First-principles data

compound, symmetry, functional, remark, result, expt.
As4CaKRu4, "P4/mmm, #123", DFT (r2SCAN), -, density 6.54 g/cm3; signed distance to the hull of all other phases (positive above) -9 meV/atom; atomisation energy per atom 4.58 eV/atom; electronic DOS g(EF) 0.38 per eV per atom, -
Bi3Ca2Cs3Sr, "Cmme, #67", DFT (PBE), -, volume 48.1 A^3/atom, -
K3La3S4Te2, "R-3m, #166", r2SCAN+rVV10, -, volume 31.7 A^3/atom, -
Cu6S4Tl, "I4/mmm, #139", DFT (r2SCAN), -, volume 16.7 A^3/atom, -
BrHSr, "P4/nmm, #129", DFT (r2SCAN), -, density 4.28 g/cm3; signed distance to the hull of all other phases (positive above) -46 meV/atom; atomisation energy per atom 3.43 eV/atom, "density 4.22 g/cm³ (PbClF type, 298 K)"
AgPRb2S4, "P-1, #2", r2SCAN+rVV10, -, enthalpy of formation -0.90 eV/atom, -
BiGdSe3, "R3m, #160", r2SCAN+rVV10, -, magnetization M 0.00 μB/atom, -
LaY2C, R-3m, DFT (PBE), -, magnetization M 0.15 μB/atom, -
As2Cu4K, "R-3m, #166", DFT (r2SCAN), -, enthalpy of formation -0.23 eV/atom, -
NaCo2As3O10, P-1, r2SCAN+U, -, magnetization M 0.00 μB/atom, -
AsLi2Rh, "P4/nmm, #129", DFT (r2SCAN), the magnetic order is undecided, site magnetic moment (max.) 0.44 μB; saturation magnetisation μ_0M_s 0.00 T; magnitude of the spin polarisation P at the Fermi energy 0.0 %; energy of the lowest non-ferromagnetic order relative to the ferromagnetic state -4 meV per magnetic atom, -
N5Na, "Pmn21, #31", hybrid DFT (HSE06), -, volume 14.6 A^3/atom, -
Na3O5ScTh, "Cm, #8", hybrid DFT (HSE06), -, computed direct gap Eg^dir 5.78 eV, -
O6ReSr2Tc, "Fm-3m, #225", DFT (r2SCAN), -, density 7.38 g/cm3; signed distance to the hull of all other phases (positive above) 35 meV/atom; atomisation energy per atom 5.81 eV/atom, -
GaMnNi, "P4/nmm, #129", DFT (r2SCAN), -, site magnetic moment (max.) 3.86 μB; saturation magnetisation μ_0M_s 0.00 T; magnitude of the spin polarisation P at the Fermi energy 0.0 %; energy of the lowest non-ferromagnetic order relative to the ferromagnetic state -19 meV per magnetic atom, -
I2Pb, "Pa-3, #205", DFT (PBE), -, magnetization M 0.00 μB/atom, -
Eu2Ga3Si, P6/mmm, DFT (r2SCAN), -, magnetization M 2.36 μB/atom, -
Ge3LuNi, "Cmmm, #65", DFT (r2SCAN), -, density 8.66 g/cm3; signed distance to the hull of all other phases (positive above) 6 meV/atom; atomisation energy per atom 4.65 eV/atom; electronic DOS g(EF) 0.25 per eV per atom, -
BiIO2Sr, "C2/m, #12", hybrid DFT (HSE06), -, computed band gap 4.12 eV, -
CuF6Pb2, "Cmce, #64", DFT (r2SCAN), -, magnetization M 0.11 μB/atom, -
MoO5V, "P4/nmm, #129", DFT (PBE), -, volume 15.2 A^3/atom, MoO5V (P4/n): volume 13.30 Å³/atom (diffraction)
spinel MgSc2Se4, -, G₀W₀@r2SCAN, -, "smallest vertical quasi-particle gap at the G₀W₀ level with an r²SCAN reference 2.71 eV; ΔEg (direct minus fundamental, G0W0 from r²SCAN) 0.00 eV", "optical gap 2.3 eV (a weak edge, below a stronger one near 2.8 eV, at 295 K, from a Tauc plot of absorption, on a powder)"
AlCs2F6K, "R-3m, #166", DFT (r2SCAN), -, density 3.98 g/cm3; signed distance to the hull of all other phases (positive above) 40 meV/atom; atomisation energy per atom 4.53 eV/atom, -
RbCu3I4, P2, r2SCAN+rVV10, -, magnetization M 0.00 μB/atom, -
Br3Cs2Li, "Pmmm, #47", r2SCAN+rVV10, -, enthalpy of formation -1.87 eV/atom, -
AlLiO8S2, "C2, #5", hybrid DFT (HSE06), -, computed direct gap Eg^dir 7.75 eV; density 2.05 g/cm3; signed distance to the hull of all other phases (positive above) 37 meV/atom, -
CsCl-type BrTl, "Pm-3m, #221", an optimally tuned hybrid with spin-orbit coupling, -, computed band gap 2.30 eV, band gap 2.68 eV (CsCl type)
AsSbSr, "P21/m, #11", r2SCAN+rVV10, -, volume 28.6 A^3/atom, -
B2Fe2Sc, "I4/mmm, #139", DFT (r2SCAN), -, enthalpy of formation -0.48 eV/atom, -
SOCl3, P1, r2SCAN+D4, -, volume 25.9 A^3/atom, -
CsO4Tc, "Pnma, #62", an optimally tuned hybrid with spin-orbit coupling, -, computed band gap 6.50 eV, -
Ga7Li2, "R3m, #160", DFT (r2SCAN), -, density 4.91 g/cm3; signed distance to the hull of all other phases (positive above) -27 meV/atom; atomisation energy per atom 2.79 eV/atom, -